DFT results

| compound | space group | measured | method | remark | calculated minimum direct energy gap [eV] |
|---|---|---|---|---|---|
| orthorhombic Sn2OI2 | Ibam | - | HSE06 | - | 2.41 |
| Cs2GeF6 | P42/mnm | - | HSE06 | - | 7.92 |
| tetragonal lanthanum fluoride | I4/mmm | LaF3 (P-3c1): band gap = 11.2 eV (at an unstated temperature) | HSE06 | - | 8.06 |
| monoclinic Pb2CdTeO6 | C2/c | - | HSE06 | - | 3.76 |
| orthorhombic neodymium cobaltite | - | - | PBE | 4f levels left out | 0.23 |
| triclinic LaMn6GeO12 | P-1 | - | r2SCAN | - | 0.12 |
| monoclinic Ba3Fe4MoO12 | C2 | - | r2SCAN+U | - | 3.51 |
| γ-indium monoselenide | - | smallest direct gap = 1.35 eV (rhombohedral) | HSE06 | - | 1.15 |